Compound	Symmetry	System	Method	Remark	Result	experimental value
HfPdAu2	No. 59	-	DFT-r2SCAN	-	atomic volume 17.2 Å³ per atom	-
Tl2Fe2Br7	Cm	-	r2SCAN+U+rVV10	-	mean net atomic charge of Tl from Bader analysis 0.73 e; mean net atomic charge of Fe from Bader analysis 1.28 e; mean net atomic charge of Br from Bader analysis -0.57 e	-
AlB2-type scandium diboride	No. 191	-	DFT-r2SCAN	-	shear elastic modulus 204 GPa; elastic modulus 455 GPa; Poisson ratio 0.11; density ρ 3.67 g cm⁻³; bulk modulus of elasticity 195 GPa; universal anisotropy index A^U 0.08	Young's modulus 480 GPa (experiment quoted from Levchenko et al.), density 3.667 g/cm³ (X-ray density), bulk modulus 196 GPa (powder, high-pressure X-ray diffraction)
Rb4RuO5	C2	99Ru Mössbauer spectrum	DFT-r2SCAN	-	δIS (Ru, rel. to Ru metal) 0.37 mm/s; Mössbauer quadrupole coupling of ruthenium -2.02 mm/s; EFG tensor eigenvalue Vzz for Ru -26.1 ×10²¹ V/m²; asymmetry parameter of the electric field gradient at Ru 0.28	-
Y5RuCu4	No. 123	-	DFT-r2SCAN	-	imaginary dielectric function ε2 (interband only) at 3 eV 6.8; imaginary dielectric function ε2 (interband only) at 5 eV 9.0	-
Ni3Sb(PO4)4	No. 6	-	r2SCAN+U	-	net spin moment μS from a spin-orbit calculation 5.00 μB per formula unit	-
Na2UV2O6	C2/m	-	r2SCAN+U	-	effective density of states at the valence band edge at 300 K 2.3e+20 cm⁻³; VB1–VB2 splitting in the spin channel of the VBM 0.44 eV; ΔE to VB top of opposite spin 2.69 eV	-
La4As3F	No. 65	-	r2SCAN+rVV10	-	maximum ρλ over the transport axes 28.0 ×10⁻¹⁶ Ω m²	-
FeNi4Pt4	I4/mmm	-	DFT-r2SCAN	-	imaginary dielectric function ε2 (interband only) at 3 eV 12; imaginary dielectric function ε2 (interband only) at 5 eV 5.4	-
C17H15NNiO5S	No. 2	-	r2SCAN+rVV10	-	EFG tensor eigenvalue Vzz for N -7.26 ×10²¹ V/m²; asymmetry parameter of the electric field gradient at N 0.08; N quadrupolar coupling magnitude 3.59 MHz; N NQR frequency ν_NQR (highest line) 2.77 MHz; EFG tensor eigenvalue Vzz for Ni 9.27 ×10²¹ V/m²; asymmetry parameter of the electric field gradient at Ni 0.02	-
ordered Ta2.5Nb0.5Ir	No. 115	-	DFT-r2SCAN	-	real dielectric function ε1(633 nm) 5.1; imaginary part of the dielectric function at 633 nm 37	-
CaY2Co	No. 12	-	DFT-r2SCAN	metallic, and in good metals electrons carry most of the heat	Pugh's ratio B/G 1.84; speed of longitudinal sound waves 3.86 km/s; transverse sound velocity 2.17 km/s; mean sound speed 2.41 km/s; characteristic Debye temperature Θ 233 K; minimal lattice thermal conductivity (k_min) 0.48 W/(m K)	-
TlAgMnI4	No. 82	-	DFT-HSE06	-	largest unsigned sphere-projected magnetic moment among manganese sites 4.57 μB	-
Ba2CuAu	No. 26	-	DFT-r2SCAN	-	plasma energy 2.40 eV; r.m.s. Fermi speed 3.39 ×10⁵ m/s; product of resistivity and mean free path 31.4 ×10⁻¹⁶ Ω m²; minimum plasma energy ħω_p 2.21 eV; maximum Drude plasma frequency 2.60 eV; resistivity–mean free path product along the best axis 28.0 ×10⁻¹⁶ Ω m²	-
CoGa2O4 (cobalt gallate)	No. 91	-	DFT-HSE06	-	calculated band-gap energy 2.85 eV	CoGa2O4 (spinel, Fd-3m): optical gap 3.55 eV (single crystal, pseudo-direct, optical absorption)
Ba3FeUSe6	No. 167	-	r2SCAN+rVV10	-	c-axis hole mass mh,c 12 mₑ	-